{"compound": "CuMnTiS4", "space_group": "Imma", "method": "r2SCAN", "cell volume per atom [Å³ per atom]": 17.8}
{"compound": "orthorhombic intermetallic Mg₈Zn₂In", "space_group": "No. 71", "method": "r2SCAN", "cell volume per atom [Å³ per atom]": 20.9}
{"compound": "rhombohedral iron cobalt gallium silicide Fe₂Co₄GaSi", "space_group": "No. 166", "method": "r2SCAN", "cell volume per atom [Å³ per atom]": 11.2}
{"compound": "CsRbPdS2", "space_group": "Imm2", "method": "r2SCAN+rVV10", "cell volume per atom [Å³ per atom]": 27.3}
{"compound": "monoclinic intermetallic Y₃RuBi", "space_group": "No. 11", "method": "r2SCAN+rVV10", "cell volume per atom [Å³ per atom]": 27.1}
{"compound": "orthorhombic intermetallic V₂FeNi₅", "space_group": "No. 55", "method": "r2SCAN", "cell volume per atom [Å³ per atom]": 11.1}
{"compound": "Pd4Pt3", "space_group": "C2/m", "method": "r2SCAN", "cell volume per atom [Å³ per atom]": 15.4}
{"compound": "TlRu(SO4)2", "space_group": "R-3", "method": "r2SCAN", "cell volume per atom [Å³ per atom]": 13.9}
{"compound": "orthorhombic lithium barium lanthanum telluride LiBaLaTe₃", "space_group": "No. 63", "method": "r2SCAN+rVV10", "cell volume per atom [Å³ per atom]": 34.5}
{"compound": "tetragonal intermetallic Nb₂NiIr", "space_group": "No. 123", "method": "r2SCAN", "cell volume per atom [Å³ per atom]": 15.0}
{"compound": "monoclinic sodium lanthanum neodymium telluride Na₃La₂NdTe₆", "space_group": "No. 12", "method": "r2SCAN+rVV10", "cell volume per atom [Å³ per atom]": 33.7}
{"compound": "orthorhombic barium dysprosium manganese oxide BaDy₂MnO₅", "space_group": "No. 62", "method": "r2SCAN+U", "cell volume per atom [Å³ per atom]": 14.1, "observed": "volume = 14.22 Å³/atom (diffraction)"}
{"compound": "MgFeGeO4", "space_group": "Imma", "method": "r2SCAN+U", "cell volume per atom [Å³ per atom]": 10.4}
{"compound": "triclinic NiNb₂Te₂O₁₀", "space_group": "No. 2", "method": "r2SCAN+U", "cell volume per atom [Å³ per atom]": 12.7}
{"compound": "tetragonal intermetallic Ta₂Mo₃", "space_group": "No. 139", "method": "r2SCAN", "cell volume per atom [Å³ per atom]": 16.4}
{"compound": "orthorhombic Tl₃I₂Br", "space_group": "No. 71", "method": "r2SCAN+rVV10", "cell volume per atom [Å³ per atom]": 40.0}